Compound  Symmetry  Case  Method  Remark  Result  measured
IrSi2  Cmce, no. 64  -  HSE06  -  average volume per atom 14.5 A^3/atom  -
MgMnPd4Au2N2  I4/mmm  -  PBEsol  not the ground state  elastic constant C13 122.1 GPa; elastic constant C33 268.6 GPa; elastic constant C44 53.33 GPa; largest local spin magnetic moment μ_spin 2.919 μ_B; Poisson's ratio (Voigt–Reuss–Hill average) 0.375  -
NaKSe  F-43m, no. 216  -  PET-OMat-S (machine-learned potential)  -  formation energy from the elements -1.04 eV/atom  -
BaTeF6  Fm-3m, no. 225  -  WC  -  average volume per atom 25.4 A^3/atom  BaTeF6 (Fdd2): volume = 16.11 Å³/atom (diffraction)
KAgZnS2  P2/c, no. 13  -  AM05  -  average electron effective mass 0.36 mₑ  -
SrAgZn2Ga  Imm2, no. 44  -  SOGGA11  -  average DOS within approximately ±0.2 eV of the Fermi level 0.510 states/eV per atom  -
ZrTaC  R3m, no. 160  -  HSE06  -  average volume per atom 15.3 A^3/atom  -
SrMg2Ti2O7  Imm2  -  GW (G₀W₀@PBE)  -  calculated minimum direct band gap 4.853 eV  -
Sc3NbO  Pm-3m, no. 221  -  MACE-MPA-0 (machine-learned potential)  -  incompressibility 101 GPa  -
beta-lead fluoride  -  -  RS-DDH  -  calculated E_gap 6.82 eV  band gap = 5.0 eV (cubic)
Cs2PdO2  Cmc2_1, no. 36  -  r2SCAN0  -  average volume per atom 20.4 A^3/atom  -
CdHg3SSe2Te  Cm, no. 8  -  PBEsol  -  incompressibility 51 GPa  -
Fe2Co  I4/mmm, no. 139  at 12 GPa  r2SCAN+rVV10  -  average volume per atom 10.8 A^3/atom  -
Cu8Ga  I4/mmm, no. 139  -  r2SCAN  -  unit cell dimension a 7.643 Å; unit cell dimension c 3.623 Å; volumetric mass density 9.073 g/cm3; mean NN distance 2.530 Å  -
CaGeAs2O8  C2/m, no. 12  -  HSE06  -  calculated minimum direct band gap 4.895 eV  -
Ga2InB2P5  Cm, no. 8  -  r2SCAN  -  lowest zone-centre optic mode frequency (negative when imaginary) 71.09 cm-1  -
InGa3P2Sb2  P-4m2, no. 115  -  r2SCANh+SOC  -  calculated minimum direct band gap 0.696 eV  -
Lu3InC2F4  Cm, no. 8  -  PBEsol  -  average electron effective mass 0.49 mₑ  -
AlCu  Cmmm, no. 65  -  WC  -  calculated E_gap 0.00 eV  AlCu (C2/m): band gap = 0 eV (metallic, no gap)
MgCdZn3Se5  R3m, no. 160  -  r2SCAN+D3(BJ)  -  formation energy from the elements -0.92 eV/atom  -
MoAgPt  I4mm, no. 107  -  PBEsol  -  average DOS within approximately ±0.2 eV of the Fermi level 0.554 states/eV per atom; avg. Fermi velocity v_F 5.439 10⁵ m/s; G_Hill 94.45 GPa; Young's modulus E in the Hill approximation 246.4 GPa; elastic constant C11 394.6 GPa; elastic constant C12 90.86 GPa  -
MnRh2Al  Fm-3m  -  r2SCAN+rVV10  -  average volume per atom 13.4 A^3/atom  -
BaSr2Cd2O5  C2/m  -  HSE06  -  formation energy from the elements -1.99 eV/atom  -
ScRh2Si2  I4/mmm, no. 139  on the lattice of ScCu2Si2  vdW-DF2  -  average DOS within approximately ±0.2 eV of the Fermi level 0.466 states/eV per atom  -